{"formula": "Al5InN6", "sg": "P2/m", "xc": "PBE0@PBE", "calculated widest gap near the Fermi level [eV]": 5.469, "calculated gap between filled and empty levels [eV]": 5.469}
{"formula": "Mo2S2SeTe", "sg": "P3m1", "case": "P substituting for Te, 1 in 4", "xc": "PBE+D3(BJ)", "calculated widest gap near the Fermi level [eV]": 0.395, "calculated gap between filled and empty levels [eV]": 0.000}
{"formula": "MoSeTe", "sg": "P-6m2", "case": "neutral Te vacancy, 24-atom cell", "xc": "DFT-r2SCAN", "calculated widest gap near the Fermi level [eV]": 0.252, "calculated gap between filled and empty levels [eV]": 0.252}
{"formula": "zirconium tetrachloride", "sg": "P2/c", "case": "neutral Cl vacancy (2-fold site), 30-atom cell", "xc": "SCAN", "calculated widest gap near the Fermi level [eV]": 2.959, "calculated gap between filled and empty levels [eV]": 0.605}
{"formula": "B20 ruthenium monosilicide", "case": "Ge substitutional on Si, 1 in 16", "xc": "HSE06@PBE", "calculated widest gap near the Fermi level [eV]": 0.727, "calculated gap between filled and empty levels [eV]": 0.727, "experimental value": "undoped RuSi (P213): band gap 0.26 eV (electrical transport)"}
{"formula": "HfZr2TiO8", "sg": "Cmmm", "case": "P substitutional on O (next to 1 Hf and 2 Zr), 1 in 16", "xc": "DFT (LDA)", "remark": "doubtful", "calculated widest gap near the Fermi level [eV]": 0.601}
{"formula": "chalcopyrite CuBS2", "case": "Ge substitutional on B, 1 in 8", "xc": "LAK", "calculated widest gap near the Fermi level [eV]": 1.082, "calculated gap between filled and empty levels [eV]": 0.000, "experimental value": "undoped CuBS2 (I-42d): band gap 3.61 eV (powder, UV-Vis diffuse reflectance)"}
{"formula": "Sc2GaAlN4", "sg": "I-4", "case": "Pb substitutional on Sc (site 2 of 2), 10% Pb", "xc": "DFT-PBEsol", "calculated widest gap near the Fermi level [eV]": 1.717, "calculated gap between filled and empty levels [eV]": 0.000}
{"formula": "rock-salt GaN", "sg": "Fm-3m", "case": "neutral N interstitial, 32-atom cell", "xc": "DFT-r2SCAN", "calculated widest gap near the Fermi level [eV]": 0.428, "calculated gap between filled and empty levels [eV]": 0.000, "experimental value": "undoped GaN (wurtzite, P63mc): band gap 3.44 eV (300 K)"}
{"formula": "2H-molybdenum disulfide", "case": "neutral native S interstitial, 24-atom cell", "xc": "vdW-DF-cx", "calculated widest gap near the Fermi level [eV]": 0.544, "calculated gap between filled and empty levels [eV]": 0.544}
{"formula": "SbInSeTe2", "case": "neutral Te on the Se site in a sheet, 35-atom cell", "xc": "DFT-HSE06", "calculated widest gap near the Fermi level [eV]": 1.012, "calculated gap between filled and empty levels [eV]": 1.012}
{"formula": "InGa2AlO6", "sg": "Cm", "xc": "mBJ", "calculated widest gap near the Fermi level [eV]": 4.296, "calculated gap between filled and empty levels [eV]": 4.296}